Calculated properties

chalcopyrite zinc tin phosphide in I$\bar{4}$2d ((001)-plane biaxial strain: +2%, cell clamped out of plane) was studied in B3LYP, where its theoretical band gap equals 1.66 eV. Experimentally, unstrained ZnSnP2 (I-42d) has a band gap of 1.66 eV (298 K, direct).
Within DFT (PBEsol), calcium scandium tantalum oxide (Ca₂ScTaO₆) in Fm3̄m is found to have a volume of 12.7 Å³ per atom.
Within MACE-MPA-0 (machine-learned potential), AlLaSe$_2$ in Cm (3 GPa) is found to have a volume of 24.2 Å³ per atom.
CuZnGa$_2$In$_2$O$_8$ in Pm (uniaxially strained by +1% along [010]) was studied in r2SCAN meta-GGA, where its volume equals 11.7 Å³ per atom.
Within PET-OMat-S (machine-learned potential), CuFeZr$_3$ in Fmmm is found to have a volume of 18.7 Å³ per atom.
HfPt8 in I4/mmm was studied in DFT (PBEsol), where its formation energy equals -0.54 eV per atom.
Within TASK, B$_6$NP$_5$ in Pmm2 ((001)-plane biaxial strain: -3%) is found to have a hole mass (harmonic mean over directions) of 0.288 m_e and a median energy of the optical transitions of 7.241 eV.
Within DFT (PBEsol), VCrPt6 in P4/mmm is found to have a volume of 14.4 Å³ per atom.
Within r2SCAN meta-GGA, ordered Hf$_2$Te$_{0.5}$S$_{0.5}$ in P$\bar{6}$m2 (ordered P$\bar{6}$m2 structure with 50% unlike-atom pairs) is found to have a density of 11.23 g/cm³, a mean distance to the nearest neighbour of 2.767 Å, a lattice constant a of 6.958 Å and a lattice constant c of 12.32 Å.
Within PET-OMat-S (machine-learned potential), FeCuCa$_2$O$_3$Se in P4/nmm is found to have a bulk modulus of 90 GPa.
Within SevenNet-l3i5 (machine-learned potential), ordered Zn$_{0.5}$Cd$_{0.5}$S$_2$ in P2$_1$/c is found to have a shear modulus (Hill average) of 19.90 GPa, a Young's modulus (Hill average) of 53.52 GPa, a Poisson's ratio (Hill average) of 0.345, a longitudinal speed of sound in a polycrystal of 4.441 km/s, a transverse speed of sound in a polycrystal of 2.162 km/s and an elastic Debye temperature of 266.9 K.
Within DFT (PBEsol), yttrium oxytelluride in I4/mmm ((110)-plane biaxial strain: +2%, cell clamped out of plane) is found to have a static dielectric constant of 29.0.
Within r2SCAN meta-GGA, copper gallium oxide in Fdd2 (remark: doubtful: the average over energy may be far from the value at the Fermi level itself, and can even change the other way) is found to have a density of states within about 0.4 eV of the Fermi level of 0.660 states/eV per atom.
Within DFT (PBEsol), TiCrV$_2$ in P4/mmm is found to have a lowest optical phonon at the zone centre (negative if imaginary) of 170.5 cm⁻¹.
Al$_2$ZnSiN$_4$ in I$\bar{4}$2m was studied in DD-r2SCANH, where its theoretical band gap equals 5.29 eV.
Within PBEsol+D3(BJ), Cu2HgSnS2Te2 in Fmm2 is found to have a formation energy of -0.19 eV per atom.
Within PET-MAD-S 1.6 (machine-learned potential), CuAgCdSnSe2Te2 in P1 is found to have a shear modulus (Hill average) of 16.04 GPa, a Young's modulus (Hill average) of 43.20 GPa, a Poisson's ratio (Hill average) of 0.347, a longitudinal speed of sound in a polycrystal of 3.424 km/s, a transverse speed of sound in a polycrystal of 1.658 km/s and an elastic Debye temperature of 180.5 K.
Within r2SCAN meta-GGA, FePd$_2$Ni in P4/mmm ((001)-plane biaxial strain: +2%) is found to have a mean in-plane stress, positive in tension of 3.346 GPa.
Ag$_6$AsPS$_6$ in R3 (0.5 GPa) was studied in HSE06@PBE, where its theoretical smallest direct gap equals 2.460 eV.
Li$_4$OBr$_2$ in I4/mmm was studied in DFT-LDA, where its theoretical smallest direct gap equals 4.617 eV.
Fe7Pt in Cmmm (-2% biaxial strain in the (010) plane) was studied in MEAM (force field) (remark: doubtful: it relaxed to a cell whose proportions differ from the given one's by over 8%), where its volume equals 12.0 Å³ per atom.
Within DFT (PBEsol), Cu$_3$Ta in P$\bar{6}$m2 is found to have a density of 11.55 g/cm³, a mean distance to the nearest neighbour of 2.560 Å, a lattice constant a of 2.703 Å, a lattice constant c of 8.441 Å and a mean distance from the Cu site to its 12 nearest neighbours of 2.646 Å.
Fe3CoMnNi in P4mm (+0.8% biaxial strain in the (001) plane) was studied in optB86b-vdW, where its magnetic moment equals 1.79 μB per atom.
Within DFT (PBEsol), DyNiAl₂ intermetallic in Cmcm is found to have a volume of 17.3 Å³ per atom.
Within DFT (PBEsol), Sn$_2$CaSe$_3$ in P$\bar{3}$m1 is found to have a shear modulus (Hill average) of 30.49 GPa, a Young's modulus (Hill average) of 77.09 GPa, an elastic constant C11 of 91.45 GPa, an elastic constant C12 of 28.30 GPa and an elastic constant C13 of 42.21 GPa.
Y3In2N5 in Immm was studied in optB88-vdW, where its theoretical band gap equals 0.87 eV.
Rh$_7$Nb in Fm$\bar{3}$m was studied in PBEsol+DMFT, where its largest lasting moment of a d shell in the paramagnet equals 0.130 μB, its largest instantaneous moment of a d shell equals 1.701 μB and its mass enhancement of the quasiparticles equals 1.191.
Within DFT-LDA, ordered Zn$_{0.375}$Hg$_{0.625}$Se$_{0.5}$Te$_{0.5}$ in P3m1 (ordered Cm structure with 50% unlike-atom pairs) (remark: doubtful: it includes the strain energy of another functional's geometry) is found to have a formation energy of -0.27 eV per atom.
Within r2SCAN0, Al6N5As in R3 is found to have a volume of 11.8 Å³ per atom.
Al$_3$MnNi$_2$Y$_3$ in P$\bar{6}$2m (ferromagnetic alignment) was studied in DFT (PBEsol), where its largest spin moment on one atom equals 2.511 μB, its density of states within about 0.4 eV of the Fermi level equals 0.799 states/eV per atom and its spin polarisation near the Fermi level equals -4.24 %.
Nb$_2$Sn$_2$O$_7$ in C2/m was studied in HSE06 hybrid DFT, where its theoretical band gap equals 2.48 eV. In experiments on Nb2Sn2O7 (Fd-3m), the band gap is 2.3 eV (powder, diffuse reflectance absorption edge).
C$_2$H$_6$Hg in P2$_1$/c (0.5 GPa) was studied in r2SCAN+D3(BJ), where its electron effective mass equals 0.82 electron masses.